Simulation summary

1. fluorite CdF$_{2}$: r2SCAN+D4 (remark: without LO-TO splitting) highest phonon wavenumber at q = 0 (without LO–TO splitting) 317 cm⁻¹; vs measured: highest zone-centre phonon 315 cm⁻¹ (300 K, Raman scattering)
2. GdScS3 (Pnma): rVV10 a 7.099 Å, length of lattice vector b 9.556 Å, unit-cell edge length c 6.446 Å; vs measured: a = 7.036, b = 9.457, c = 6.383 Å (diffraction, on the paper's own axes)
3. cubic perovskite KNiF$_{3}$: HSEsol spin contribution to the Ni magnetic moment 1.73 μB; vs measured: ordered moment 1.9 μB (perovskite, for Ni, neutron diffraction)
4. Ruddlesden-Popper Sr2TiO4 (I4/mmm): PBEsol, harmonic, on the crystal relaxed again in that (remark: without LO-TO splitting) highest phonon wavenumber at q = 0 (without LO–TO splitting) 558 cm⁻¹; vs measured: highest zone-centre phonon 578 cm⁻¹ (powder, Raman)
5. RbClO$_{3}$ (R3m): LAK a 6.021 Å, unit-cell edge length c 7.981 Å; vs measured: a = 6.092, c = 8.129 Å (KBrO3 type)
6. γ-CsPbI$_{3}$ (Pnma): rev-vdW-DF2 a 9.138 Å, length of lattice vector b 12.505 Å, unit-cell edge length c 8.204 Å; vs measured: a = 8.864, b = 12.484, c = 8.578 Å (295 K, diffraction, on the paper's own axes)
7. C15 GdIr$_{2}$: vdW-DF-cx volume per atom 17.8 Å³ per atom; vs measured: volume 17.93 Å³/atom (diffraction)
8. rhombohedral Bi (R-3m): r2SCAN0 aggregate shear modulus 15.9 GPa, E$_{iso}$ 40.0 GPa, isotropic Poisson's ratio 0.259, elastic stiffness constant C$_{11}$ 79.7 GPa, elastic stiffness constant C$_{12}$ 23.7 GPa, elastic stiffness constant C$_{13}$ 19.2 GPa; vs measured: shear modulus 12.7 GPa, Young's modulus 32 GPa (in tension), Poisson's ratio 0.33 (isotropic), C11 63.7 GPa (single crystal, 295 K), C12 24.9 GPa (trigonal, single crystal, 298 K, adiabatic), C13 25.4 GPa (4.2 K, ultrasonic pulse echo)